[DFT-PBE] ScGaN2 (space group P3m1): lowest zone-centre optic mode frequency (negative when imaginary) = 144.5 1/cm
[LAK] Sn₆GeSi₃ (space group Cm, #8) (remark: doubtful: so small a gap may close between the k-points): computed bandgap = 0.08 eV
[SevenNet-0 (machine-learned potential)] cesium lithium lanthanum fluoride (Cs₂LiLaF₆) (space group Fm3̄m, #225): lowest zone-centre optic mode frequency (negative when imaginary) = 65.21 1/cm
[DFT-PBE] ZrNbN2 (space group P-6m2): density of electronic states g(E) within roughly 0.2 eV on either side of the Fermi level = 0.374 states/eV per atom, ⟨vF⟩ = 4.379 10⁵ m/s
[DFT (LDA)] Pd3Ir3GeSi2 (space group P-6): density of electronic states g(E) within roughly 0.2 eV on either side of the Fermi level = 0.662 states/eV per atom
[DFT-PBE] hcp Al (space group P6₃/mmc, #194): elastic stiffness coefficient c13 = 53.94 GPa, elastic stiffness coefficient c33 = 112.7 GPa, elastic stiffness coefficient c44 = 12.04 GPa
[PBE0] potassium scandium tin oxide (KScSn₂O₆) (space group Amm2, #38), at 16 GPa: computed bandgap = 4.96 eV
[PBE+U] YCr4Ni3O12 (space group Im-3): magnetic moment = 0.75 μB/atom
[DFT-PBE] Mn₂Pd intermetallic (space group P3̄m1, #164) (remark: doubtful): theoretical density = 9.680 g/cm^3, mean NN distance = 2.449 Å, lattice parameter a = 2.603 Å, c = 6.323 Å, average Mn-site bond length (12 nearest neighbors) = 2.570 Å
[DFT-PBE] cubic PbVO₃, alternating spin-up and spin-down (111) planes (remark: doubtful): ΔE with respect to the FM-initialized state = 0.96 meV per V atom
[DFT-PBEsol] zinc-blende GaP (space group F4̄3m, #216), -2% axial strain in the [110] direction: average volume per atom = 19.9 A^3/atom [observed: unstrained GaP (F-43m): volume 20.24 Å³/atom (diffraction)]
[DFT-HSE06] chromium aluminum bromide (CrAlBr₆), atomically thin sheet, lattice parameters set to CrFeBr₆ values: IP = 7.71 eV
[PET-OMAD-S (machine-learned potential)] ScCdGe (space group P63mc): bulk modulus = 80 GPa
[DFT-PBEsol] Cd₂SSe (space group P3m1, #156), ordering with P3m1 symmetry, 50% of pairs unlike: total energy minus that of the P3m1 configuration in which 33% of pairs are unlike = 0.290 meV per atom
[GFN1-xTB (tight binding)] 19H-SiC (space group P3m1, #156), +2.4% (0001) biaxial strain, out-of-plane dimension fixed: electron band mass = 0.64 m_0 [observed: unstrained SiC (phase not stated): electron mass 0.6 m_e (mean value)]
[LAK] tin silicide (SnSi₇) (space group Amm2, #38), (001) in-plane biaxial strain of +1%: average volume per atom = 22.5 A^3/atom